Calculations on GeIn3SbS7 in P3m1 (in the unit cell of GeBi3SbS7) with rVV10 yield a mean distance to the closest neighbouring atom of 2.702 Å and an average distance from the In site to its 6 nearest neighbors of 2.778 Å.

With PET-MAD-S 1.6 (machine-learned potential), we obtain for Zr4GeAs7 in Pm a formation energy from the elements of -0.92 eV atom⁻¹.

With vdW-DF-cx, we obtain for Hf5SiN8 in R-3m (remark: doubtful) a directional harmonic mean hole mass ⟨1/mh*⟩⁻¹ of 0.611 m_0.

With PET-OMAD-S (machine-learned potential), we obtain for B2 tin(II) telluride a Hill shear modulus of 8.81 GPa, a Young's modulus (Voigt–Reuss–Hill average) of 24.89 GPa, an E − E_rocksalt of 197.5 meV atom⁻¹, a Poisson's ratio (Voigt–Reuss–Hill average) of 0.413, an isotropic aggregate VP of 2.832 km/s and a polycrystalline shear wave velocity of 1.088 km/s. Experimentally, SnTe (Fm-3m) has a shear modulus of 20.8 GPa (isotropic average of measured elastic constants), a Young's modulus of 51.2 GPa (ultrasonic pulse echo), a Poisson's ratio of 0.267 (isotropic average of measured elastic constants), a longitudinal speed of sound of 3005 m/s and a transverse speed of sound of 1750 m/s (ultrasonic pulse echo).

With PBE+U, we obtain for lead manganese tungstate in R-3m a max. atomic spin moment ms of 4.600 Bohr magnetons.

With MACE-MPA-0 (machine-learned potential), we obtain for CdZrNi2In in Cmmm (remark: doubtful: it relaxed to a cell whose proportions differ from the given one's by over 8%) a V/N of 17.5 Å³ per atom.

Calculations on SnGeSiO6 in P2 with rigid-ion Morse (force field) yield a frequency of the lowest Γ-point optical mode (negative values denote imaginary frequencies) of -38.77 cm-1.

Calculations on MoVS2Se2 in P-6m2 with LDA yield a magnetic moment per atom of 0.00 μ_B/atom.